DFT results

compound; symmetry; system; functional; remark; result; observed
FePdNi(010) slab; Imm2, no. 44; 3.5 Å thick; DFT-LDA; -; magnetic moment 1.41 Bohr magnetons per atom; -
3R-CaSi2; R-3m; Sb substituting for Si, under -1.2% of biaxial strain in the (0001) plane, 12.5% Sb; DFT (PBEsol); -; density of states N(E) averaged over approximately E_F ± 0.4 eV 0.329 states/eV per atom; -
In₂GaAsP₂; Cc, no. 9; -; DFT (PBEsol); -; effective mass of electrons 0.04 m₀; -
GaSb; -; (110) film, slab thickness of about 11 Å; HSE06@PBE; -; computed energy band gap 0.94 eV; -
PbMnI₄; R3̄m, no. 166; Cl_I (next to 3 Mn), 1-in-16 replacement; optB86b-vdW+U; -; "net spin magnetisation per cell 20 Bohr magnetons; highest spin magnetic moment among all atomic sites 4.626 Bohr magnetons"; -
Sc₄AlN₅; C2/m, no. 12; -; PET-OMAD-S (machine-learned potential); -; "G_Hill 156.3 GPa; isotropic Young's modulus in the Voigt–Reuss–Hill (VRH) scheme 375.3 GPa; Poisson's ratio (Hill) 0.200; polycrystalline P-wave velocity 9.810 km/s; v_t (polycrystal) 6.005 km/s; Debye temperature from elastic constants 898.4 K"; -
GeSi₁₃; Cm, no. 8; Ge_Si⁰ (site 4 of 13), Si-rich limit, 42-atom supercell; DFT (PBEsol); -; E_f 0.00 eV; -
CrGe2SeS2; Immm; -; DFT-LDA; -; volume per atom 18.0 Å³ per atom; -
GdVO4; I41/amd; -; DFT (PBE); -; formation energy -3.04 eV per atom; -
monoclinic Li₂CO₃; -; V_O⁰ (3-fold site), 36-site supercell; DFT (PBE); -; "avg. 1NN radial relaxation around the defect (+ outward, − inward) -0.241 Å; maximum host-atom displacement 0.241 Å"; -
chalcopyrite CuInSe2; I-42d; -; PET-OMAD-S (machine-learned potential); -; volume per atom 24.1 Å³ per atom; volume 24.29 Å³/atom (diffraction)
Hg2SeTe; R3m; (11-20) surface, 6.7 Å film; HSEsol; -; computed energy band gap 1.33 eV; -
La₂NiS₄(100) slab; I4/mmm, no. 139; 4.7 Å thick; PW91; -; magnetic moment 0.14 Bohr magnetons per atom; -
Ba₂Sr₂MoRuO₈; C2, no. 5; Y_Sr (site 1 of 2), 1-in-6 replacement; optB88-vdW; -; "net spin magnetisation per cell 1 Bohr magnetons; highest spin magnetic moment among all atomic sites 0.461 Bohr magnetons"; -
AlGa2B3N3As3; P-62m; -; PBE+D3(BJ); -; effective mass of electrons 0.27 m₀; -
CrReO₆; P2₁/m, no. 11; -; rev-vdW-DF2; -; volume per atom 11.8 Å³ per atom; -
ZrTi₃O₈; C222, no. 21; V_Ti⁰ (site 1 of 2), 36-atom supercell, referenced to the pure elements; DFT (r2SCAN); doubtful: it includes the strain energy of another functional's geometry; E_f 14.45 eV; -
MnCoIn₂; P4/mmm, no. 123; -; DFT (PBEsol); -; magnetic moment 1.00 Bohr magnetons per atom; -
kesterite Ag₂ZnSiSe₄(100) slab; -; 9.0 Å thick; MACE-MPA-0 (machine-learned potential); -; surface energy σ 0.41 J/m^2; -
Pd; Fm-3m; (001) surface, 5.8 Å film; r2SCAN+SOC; -; electron work function 5.08 eV; Pd (Fm-3m): work function 5 eV (photoelectric)
Hf4TiN5; I4/mmm; Nb substituting for Hf (site 2 of 2), 1 in 20; DFT (r2SCAN); -; density of states N(E) averaged over approximately E_F ± 0.4 eV 0.330 states/eV per atom; -
AuCuSnBi(112̄0) slab; P3m1, no. 156; 8.9 Å thick; PET-OMat-S (machine-learned potential); -; surface energy σ 0.53 J/m^2; -
FeB-type YPt(010) slab; Pnma, no. 62; 9.0 Å thick; DFT (PBE); -; electron work function 3.56 eV; -
epsilon-Ni₃N(112̄0) slab; -; 9.2 Å thick; DFT (PBE); -; density of states N(E) averaged over approximately E_F ± 0.2 eV 0.750 states/eV per atom; -